Calculations on Ti (titanium) (Im3̄m) with DFT (PBEsol) yield an atomic volume of 16.5 Å^3/atom. Experimentally, it has a volume of 17.68 Å³/atom (298 K, diffraction). Calculations on SrSnN₂ (P4/nmm) (at 20 GPa) with revTPSS yield an atomic volume of 14.6 Å^3/atom. Calculations on ZrW₂Mo (P2/m) (at 10 GPa) with DFT (LDA) yield an atomic volume of 15.7 Å^3/atom. With EAM (force field), we obtain for MgPb (Pmma) (-1.5% equibiaxial strain in (001)) (remark: doubtful: it relaxed to a cell whose proportions differ from the given one's by over 8%) an atomic volume of 25.3 Å^3/atom. With DFT (LDA), we obtain for LiNbO3-type zinc metagermanate (+2% equibiaxial strain in (101̄0)) an atomic volume of 9.5 Å^3/atom. With DFT (PBE), we obtain for PbSnSbBi (R3m) an atomic volume of 34.6 Å^3/atom. Calculations on TiTa2CN2 (P-3m1) with PET-OMat-S (machine-learned potential) yield an atomic volume of 10.6 Å^3/atom. With PET-OMat-S (machine-learned potential), we obtain for Si₅C₃ (P4̄3m) an atomic volume of 12.7 Å^3/atom. With rev-vdW-DF2, we obtain for 6R-lead(II) iodide an atomic volume of 42.7 Å^3/atom. As measured, it has a volume of 41.84 Å³/atom (diffraction). Calculations on SiO₂ (silicon dioxide) (Pna2₁) (ε_[010] = +3.6%, uniaxial) with Vashishta (force field) yield an atomic volume of 14.4 Å^3/atom. In the lab, unstrained SiO2 (P3121) shows a volume of 12.58 Å³/atom (diffraction). Calculations on InGa₃As₂Sb₂ (R3m) with PET-MAD-S 1.6 (machine-learned potential) yield an atomic volume of 27.3 Å^3/atom. Calculations on Ag (elemental silver) (C2/m) (+1.2% equibiaxial strain in (001)) with rVV10 yield an atomic volume of 18.2 Å^3/atom. In the lab, unstrained Ag (Fm-3m) shows a volume of 16.87 Å³/atom (diffraction). With DFT (PBE), we obtain for galena (PbS) (Fm-3m) an atomic volume of 27.0 Å^3/atom. Experiment gives it a volume of 26.06 Å³/atom (250 K, diffraction). Calculations on karrooite (MgTi2O5) (Cmcm) with PET-OMat-S (machine-learned potential) yield an atomic volume of 11.7 Å^3/atom. In the lab, it shows a volume of 11.37 Å³/atom (diffraction). With DFT (PBEsol), we obtain for Ga2PAs (Cmm2) (-3% uniaxial strain along [100]) an atomic volume of 21.0 Å^3/atom. Calculations on hcp aluminum (P6₃/mmc) with DFT (PBE) yield an atomic volume of 16.6 Å^3/atom. Measurements on Al (Fm-3m) find a volume of 16.60 Å³/atom (diffraction). Calculations on La₂YScO₆ (Amm2) (at 15 GPa) with PET-MAD-S 1.6 (machine-learned potential) yield an atomic volume of 13.6 Å^3/atom. Calculations on NbMoS₂Se₂ (P3m1) with DFT (LDA) yield an atomic volume of 18.7 Å^3/atom. With GFN1-xTB (tight binding), we obtain for B5P2As2Sb (Imm2) an atomic volume of 13.2 Å^3/atom. Calculations on Ru (Fm-3m) with EAM (force field) yield an atomic volume of 14.3 Å^3/atom. When Ru (P63/mmc) is measured, the volume is 13.55 Å³/atom (diffraction). With PET-MAD-S 1.6+D3(BJ) (machine-learned potential), we obtain for TaNbO₅ (Pm) (at 6 GPa) an atomic volume of 13.1 Å^3/atom. With DFT (r2SCAN), we obtain for Be₃MgO₄ (I4̄2m) (-0.5% equibiaxial strain in (100)) an atomic volume of 7.9 Å^3/atom. With PBE+D3(BJ), we obtain for InBPAs (R3m) (at 5 GPa) an atomic volume of 16.6 Å^3/atom. With PET-MAD-S 1.6 (machine-learned potential), we obtain for TlInNP (R3m) (at 6 GPa) an atomic volume of 19.8 Å^3/atom. Calculations on TiVO₄ (P2₁/c) (+1.5% equibiaxial strain in (001)) with MACE-MPA-0 (machine-learned potential) yield an atomic volume of 10.7 Å^3/atom. Calculations on PbGeSiS6 (P2) with DFT (PBE) (remark: doubtful) yield an atomic volume of 32.6 Å^3/atom. With PBE+D3(BJ), we obtain for HgSiN₂ (P6̄m2) an atomic volume of 14.6 Å^3/atom. With DFT (PBE), we obtain for simple cubic germanium an atomic volume of 19.9 Å^3/atom. As measured, Ge (Fd-3m) has a volume of 22.64 Å³/atom (298 K, diffraction). Calculations on Mo₃ReS₄Se₄ (P3m1) (-1.5% equibiaxial strain in (0001)) with PBE+D3(BJ) yield an atomic volume of 18.0 Å^3/atom. With PET-OMat-S (machine-learned potential), we obtain for Ca₃PBi (P6̄m2) an atomic volume of 36.8 Å^3/atom. Calculations on LaSbN2I2 (Pmm2) with vdW-DF yield an atomic volume of 31.1 Å^3/atom. With PET-OMAD-S (machine-learned potential), we obtain for CdZnSe₂ (P4̄m2) an atomic volume of 25.1 Å^3/atom.